Within RPBE, C15 PrPt₂ is found to have a cell parameter a of 7.892 Å. In the lab, it shows a = 7.709 Å.

NaYbS2 (space group R-3m) (on the r2SCAN structure) was studied in HSE06, where its computed band gap equals 2.22 eV. Experimentally, NaYbS2 (R-3m) has a band gap of 2.7 eV (optical absorption).

Within optB88-vdW, NaOsO3 (space group Pnma) is found to have an average volume per atom of 11.0 A^3/atom.

Within PBE0, orthorhombic CaAl₂Si₂O₇(OH)₂·H₂O (space group Cmcm) is found to have a computed direct band gap of 7.94 eV.

Within PBE0, hexagonal YbAgGe (space group P6̄2m) is found to have an E_form of -0.40 eV/atom.

orthorhombic PdSe₂ was studied in LAK (remark: without LO-TO splitting), where its maximum zone-center phonon frequency (no LO-TO splitting) equals 270 cm-1. As measured, PdSe2 (Pbca) has a highest zone-centre phonon of 271.5 cm⁻¹ (orthorhombic puckered pentagonal layered, 300 K, Raman).

Within PBE+D3, orthorhombic CaBi₂ (space group Cmcm) is found to have an average volume per atom of 29.8 A^3/atom. Experimentally, it has a volume of 30.82 Å³/atom (diffraction).

BiTeI (space group P3m1) was studied in r2SCAN+D3, where its cell parameter a equals 4.363 Å and its c lattice constant equals 7.025 Å. Experiment gives it a = 4.339 Å.

cubic Ni₂HfGa (space group Fm3̄m) was studied in r2SCAN0, where its E_form equals -0.51 eV/atom.

Within LAK, tetragonal CsPb₂Br₅ is found to have an average volume per atom of 36.1 A^3/atom.

Within optB86b-vdW, beta-SeCl₄ is found to have a computed direct band gap of 2.80 eV.

Within HSE06+D3, orthorhombic Cs₂HgCl₄ (space group Pnma) is found to have an E_form of -1.68 eV/atom.

monoclinic Cs₂CO₃ (space group P2₁/c) was studied in MACE-MPA-0 (a learned potential that was trained on PBE), at its own relaxed structure and not DFT's, where its E_form equals -1.68 eV/atom. Experimentally, it has a formation enthalpy of -1119 kJ/mol (298 K).

Within PBE, orthorhombic Cs₂ZnGe₃Te₈ (space group P2₁2₁2₁) is found to have a cell parameter a of 8.313 Å, a unit-cell edge length b of 14.121 Å and a c lattice constant of 19.014 Å. Experiment gives it a = 8.134, b = 13.114, c = 18.826 Å (293 K, diffraction, on the paper's own axes).

ZrPd (space group Cmcm) was studied in HSE06, where its E_form equals -0.76 eV/atom. Experiment gives ZrPd (Cm) a formation enthalpy of -122.6 kJ/mol, or -0.6353 eV/atom (high-temperature mixing calorimetry at 1400 K).

Within HSEsol, monoclinic Ag₂In₂GeSe₆ (space group Cc) is found to have a computed direct band gap of 1.30 eV. In the lab, Ag2In2GeSe6 (Cc) shows a band gap of 1.55 eV (300 K, optical absorption edge).

Within RPBE, B1 PbTe (remark: negative for an imaginary frequency, though too near zero to be told from a real one; without LO-TO splitting) is found to have a maximum zone-center phonon frequency (no LO-TO splitting) of -19 cm-1. Measurements on it find a highest zone-centre phonon of 31.7 cm⁻¹ (a transverse optical mode, at 300 K).

Within HSEsol, chalcopyrite MgSiP₂ is found to have an E_form of -0.49 eV/atom.

Within revPBE, Ba2BiInSe5 (space group Cmc21) is found to have an average volume per atom of 32.6 A^3/atom. When it is measured, the volume is 30.29 Å³/atom (293 K, diffraction).

orthorhombic I was studied in optB86b-vdW, where its average volume per atom equals 40.0 A^3/atom. As measured, I (Cmce) has a volume of 42.63 Å³/atom (diffraction).

shcherbinaite (V₂O₅) was studied in PBE0, where its average volume per atom equals 13.8 A^3/atom. Measurements on V2O5 (Pmmn) find a volume of 12.80 Å³/atom (292 K, diffraction).

orthorhombic CsSCN (space group Pnma) was studied in HSE06+D3, where its E_form equals -0.52 eV/atom. As measured, it has a formation enthalpy of -50 kcal/mol, or -0.542 eV/atom (298 K, thiocyanate).

Within LDA, wurtzite GaN (space group P63mc) is found to have an elastic stiffness c33 of 410 GPa, an elastic stiffness c44 of 96.7 GPa and an elastic stiffness c66 of 115 GPa. In the lab, GaN (P63mc) shows a C33 of 398 GPa (wurtzite), a C44 of 105 GPa (298 K) and a C66 of 118 GPa (wurtzite, single crystal, GaN substrate).

m-LaNbO₄ was studied in PBEsol (remark: of the electrons alone, at long wavelengths), where its real part of the refractive index equals 2.22 and its Δn equals 0.120. Experimentally, it has a refractive index of 2.087 (at 589 nm, least principal value).

Within r2SCANh, rock salt TiN (space group Fm3̄m) (remark: the same as without the splitting, since it is a metal in r²SCANh) is found to have a highest phonon frequency as q → 0 including the nonanalytic term of 536 cm-1.

alpha-SnS (space group Pnma) was studied in LDA, where its static εr equals 47.5. As measured, SnS (Pnma) has a static permittivity of 32 (orthorhombic, distorted NaCl).

RuSe2 (space group Pa-3) was studied in r2SCAN+rVV10, where its E_form equals -0.55 eV/atom. As measured, it has a formation enthalpy of -38.6 kcal/mol (298 K).

cubic Be₃Mn₄Si₃O₁₂S (space group P4̄3n) was studied in optB88-vdW, where its effective isotropic shear modulus μ equals 42.9 GPa, its Young's modulus of a randomly oriented polycrystal equals 115 GPa, its orientation-averaged Poisson's ratio equals 0.336, its elastic stiffness c11 equals 160 GPa, its elastic stiffness c12 equals 94.3 GPa and its elastic stiffness c13 equals 94.3 GPa.

geikielite (MgTiO3) (space group R-3) was studied in HSE06+D3 (remark: the highest polar mode's), where its zone-centre transverse optical phonon frequency equals 742 cm-1.

Within optB86b-vdW, matlockite-type BaClF (space group P4/nmm) is found to have a longitudinal sound speed cl of 4.04 km/s, a shear wave velocity of 2.13 km/s and a θ_Debye of 249 K.

K3SbS4 (space group Cmc21) was studied in r²SCAN, where its E_form equals -1.07 eV/atom.

Within HSE06, dioptase (CuSiO₃·H₂O) is found to have an elastic stiffness c33 of 176 GPa, an elastic stiffness c44 of 45.4 GPa and an elastic stiffness c66 of 43.5 GPa.